PdHf₂C (No. 63) was studied in SevenNet-l3i5 (machine-learned potential), where its formation energy from the elements equals -0.81 eV atom⁻¹.

SbSe (No. 164) (fixed SbTe cell) was studied in r2SCAN+rVV10, where its DOS near E_F (about ±0.4 eV) equals 0.227 states/eV per atom.

Within r2SCAN meta-GGA, Al₄Pd₂Mn (No. 166) (magnetic moments reversed on every other (101̄0) plane) (remark: doubtful: it includes the strain energy of another functional's geometry) is found to have an energy relative to the FM-initialized state of 18.86 meV per Mn atom.

Within r2SCAN meta-GGA, AgLa₂As₂O (No. 12) (uniaxial strain ε = +0.8% along [001]) is found to have a strain energy of 0.133 meV/atom and a tension-positive uniaxial stress of 0.292 GPa.

A 2D sheet of SnS₂ (in-plane strain: -2.4%, biaxial) was studied in r2SCAN meta-GGA, where its ionization energy equals 6.91 eV.

GaBAs₂ (No. 115) was studied in PBEsol+D3(BJ), where its formation energy from the elements equals 0.04 eV atom⁻¹.

TiCoMnSi₂ (No. 119) was studied in PBEsol+DMFT, where its largest long-lived d-shell local moment in the paramagnetic state equals 1.954 Bohr magnetons and its max. instantaneous d moment equals 2.519 Bohr magnetons.

TiNi3SiGe (P-6m2) (at 6 GPa) was studied in r2SCAN meta-GGA, where its DOS near E_F (about ±0.2 eV) equals 0.644 states/eV per atom.

Within DFT (PBEsol), ordered PbI₁.₅Br₀.₅ (No. 164) is found to have a volume per atom of 34.1 Å3/atom.

Within evGW@r2SCAN, orthorhombic BaSi₂ (under biaxial strain of +3.6% in the (100) plane) is found to have a computed minimum direct band gap of 1.618 eV. Experiment gives BaSi2 (Pnma) a smallest direct gap of 1.39 eV (film, 500 nm, 295 K, direct absorption edge from photocurrent spectrum).

Sr3CaNi4O8 (Pm) was studied in SevenNet-l3i5 (machine-learned potential), where its volume per atom equals 13.1 Å3/atom.

Within DFT (PBEsol), TaCrSr₂O₆ (No. 127) (remark: not the ground state) is found to have a volume per atom of 12.1 Å3/atom.

GaTaZrC (No. 164) (P3̄m1 atomic arrangement with 17% mixed pairs) was studied in r2SCAN meta-GGA, where its volume per atom equals 15.5 Å3/atom.

Within AM05, RbCrSe2 (R-3m) (spins parallel) is found to have a maximum site-projected spin moment of 2.933 Bohr magnetons.

Ga2S3 (Cm) (-0.8% uniaxial strain along [001]) was studied in r2SCAN meta-GGA (remark: doubtful), where its hole eff. mass (directional harmonic avg.) equals 1.114 m0.

ordered Zn₀.₆Hg₀.₄S₀.₂Te₀.₈ (No. 160) was studied in r2SCAN meta-GGA, where its volume per atom equals 29.4 Å3/atom.

Within r2SCAN meta-GGA, Cd₃Ru₂Y (No. 191) is found to have a computed band-gap energy of 0.00 eV.

Sn₂Ta₃Zr (No. 42) was studied in r2SCAN meta-GGA, where its DOS near E_F (about ±0.2 eV) equals 0.640 states/eV per atom.

Within optB88-vdW, InAu₂Sb (No. 2) is found to have a DOS near E_F (about ±0.4 eV) of 0.408 states/eV per atom.

Within PET-OMat-S (machine-learned potential), ordered HgSe₀.₂Te₀.₈ (No. 119) ([001]–[110] shear strain: +1.8%) is found to have a strain energy of 0.766 meV/atom and a shearing stress of 0.376 GPa.

Within DFT (PBEsol), Rh (No. 225) (uniaxially strained by +2.4% along [111], zero transverse strain) is found to have a DOS near E_F (about ±0.2 eV) of 1.352 states/eV per atom, a mean magnitude of the group velocity on the Fermi surface of 5.914 10⁵ m/s, a strain energy of 13.13 meV/atom and a tension-positive uniaxial stress of 12.76 GPa.

Within DD-r2SCANH, 2H-NiBaO₃ is found to have a computed minimum direct band gap of 3.751 eV.

Within PET-OMat-S (machine-learned potential), PtNi2Ge4 (R-3m) is found to have a C44 of 58.87 GPa, a VRH Poisson's ratio of 0.325, an isotropic aggregate V_P of 4.565 km/s, an isotropic aggregate V_S of 2.325 km/s and a θ_D^el of 309.8 K.

FePt2Pd (Pmmm) was studied in r2SCAN meta-GGA (remark: without LO-TO splitting), where its ω_max(Γ) equals 209 cm^-1.

Within DFT (PBEsol), alpha-CW2 (P-3m1) is found to have a C13 of 263.9 GPa, a C33 of 558.8 GPa, a C44 of 177.5 GPa, a VRH Poisson's ratio of 0.285, an isotropic aggregate V_P of 5.726 km/s and an isotropic aggregate V_S of 3.142 km/s. In experiments on CW2 (P-31m), the Poisson's ratio is 0.286 (polycrystal).

Within HSE06 hybrid DFT, Ni₂UGe₂ (No. 139) (under biaxial strain of +2% in the (100) plane) is found to have a computed band-gap energy of 0.00 eV. Experiment gives unstrained Ni2UGe2 (ThCr2Si2 type, I4/mmm) a band gap of 0 eV (a metal, no gap).

Within DFT (PBEsol), VGdO₄ (No. 141) (under biaxial strain of -1.5% in the (100) plane) is found to have a volume per atom of 13.3 Å3/atom. Measurements on unstrained VGdO4 (I41/amd) find a volume of 13.63 Å³/atom (diffraction).

Within PBEsol+DMFT, Co₃FeGe (No. 63) (under 4 GPa) is found to have a largest long-lived d-shell local moment in the paramagnetic state of 2.491 Bohr magnetons and a max. instantaneous d moment of 2.711 Bohr magnetons.

Within PET-OMat-S (machine-learned potential), delafossite CuGaO2 (R-3m) (-0.75% uniaxial strain along [11-20]) is found to have a strain energy of 0.381 meV/atom and a tension-positive uniaxial stress of -1.412 GPa.

Sc6FeAl2 (P-62m) was studied in SOGGA, where its DOS near E_F (about ±0.2 eV) equals 1.241 states/eV per atom.

Within PET-OMat-S (machine-learned potential), SnAlNi₂Co₂ (No. 26) is found to have a bulk modulus B of 155 GPa.

Fe₂CuSe₄ (No. 12) was studied in MACE-MPA-0 (machine-learned potential), where its formation energy from the elements equals -0.19 eV atom⁻¹.